First-principles data

a Pourbaix diagram (r2SCAN, with tabulated energies of ions and oxides) run on hexagonal InMo₃Se₃ in P6₃/m finished: share of its atoms other than O and H that dissolve or leave as gas at pH 0 and 0 V = 36 %, volume of the solids with oxygen that it turns into at pH 0 and 0 V, over its own = 0.0, driving force to decompose in water at pH 0 and 0 V = 0.54 eV per atom
r2SCAN+D4 run on triclinic HfNbO₄ in P1̄ finished: density = 7.74 g/cm³
HSE06 run on tetragonal K₂PdI₂Br₄ in I4/mmm finished: theoretical least direct gap = 1.23 eV
r²SCAN run on Ho3Mg3RhGa2 in P-62m finished: formation energy = -0.59 eV/atom
r2SCAN+D3 run on monoclinic GdSBr in P2₁/c finished: density = 5.68 g/cm³, energy above competing phases = -9 meV/atom [experiment: density = 5.62 g/cm³ (monoclinic, X-ray density)]
r2SCAN+U+rVV10 run on Rb5Fe3Cl12 in Fmm2 finished: largest atomic moment = 4.01 μB, magnetisation = 0.00 T, lead of parallel spins over the best other order = -89 meV per magnetic atom
r2SCANh run on rhombohedral CrMoO₃ in R3̄ finished: theoretical least direct gap = 2.08 eV, density = 6.27 g/cm³
r2SCAN+rVV10 run on rock-salt PbTe in Fm-3m finished: bulk modulus = 45 GPa [experiment: bulk modulus = 39.76 GPa (NaCl-type, 298 K, adiabatic)]
HSE06 run on orthorhombic Ba₂OBr₂ in Ibam finished: theoretical band gap = 4.42 eV
PBE run on orthorhombic Rb₃TaTe₄ in Cmc2₁ finished: magnetic moment = 0.00 μB/atom
HSE06 run on monoclinic Tl₂(OH)Cl in P2₁/m finished: theoretical least direct gap = 2.94 eV
r2SCAN+rVV10 run on Ruddlesden-Popper barium orthoplumbate finished: formation energy = -2.29 eV/atom
r2SCAN+U run on rhombohedral iron(III) iodide in R3̄c finished: largest altermagnetic splitting = 0.24 eV, mean altermagnetic splitting = 0.035 eV, lead of the best altermagnetic order over the best other = 27.3 meV per magnetic atom
r²SCAN run on monoclinic Ca₂Mn₂Si₂C in C2/m finished: largest atomic moment = 2.41 μB, magnetisation = 0.00 T, size of the spin polarisation at Fermi level = 0.0 %, lead of parallel spins over the best other order = -132 meV per magnetic atom
r2SCAN+U run on monoclinic FeAlSb₂O₈ in P2/m finished: largest atomic moment = 4.02 μB, magnetisation = 0.00 T, lead of parallel spins over the best other order = -17 meV per magnetic atom
PBE run on Ca5Ge in I4/mcm finished: magnetic moment = 0.00 μB/atom